Compound & Space group & Case & Method & Remark & Result & lab value \\
\hline
SnAuSc & F$\bar{4}$3m & keeping the LuAuSn lattice & PET-OMAD-S (machine-learned potential) & - & arithmetic mean of the Voigt and Reuss shear moduli 35.80 GPa; modulus of elasticity (Hill average) 91.27 GPa; c$_{11}$ 99.36 GPa; c$_{12}$ 51.62 GPa; c$_{44}$ 46.97 GPa; ν$_{H}$ 0.275 & - \\
sphalerite-type CdTe & - & - & GW (G0W0 from PBE) & - & calculated smallest valence-to-conduction band gap at the same k-point 1.326 eV & band gap = 1.44 eV \\
rhombohedral Al$_{4}$C$_{3}$ & - & - & DFT-PBEsol & - & calculated smallest valence-to-conduction band gap at the same k-point 1.921 eV & - \\
ZrCdCSe & P3m1 & +1% strain applied along the [0001] axis & DFT-PBE & without LO-TO splitting & maximum zone-center phonon frequency (no LO-TO splitting) 729 cm⁻¹ & - \\